How well do first-principles methods describe C2H4N4 (P21/c)?

Volume
- calculated, rVV10: 10.34 Å³/atom
- calculated, r2SCAN+rVV10: 9.908 Å³/atom
- calculated, vdW-DF-cx: 10.23 Å³/atom
- calculated, r2SCAN+D3(BJ): 10.16 Å³/atom
- calculated, DFT (LDA): 9.141 Å³/atom
- calculated, CHGNet 0.3.0+D3(BJ) (machine-learned potential): 10.14 Å³/atom
- calculated, HSE06+D3(BJ): 10.47 Å³/atom
- expt.: 10.71 Å³/atom (200 K, diffraction)
- expt.: 10.23 Å³/atom (200 K, diffraction)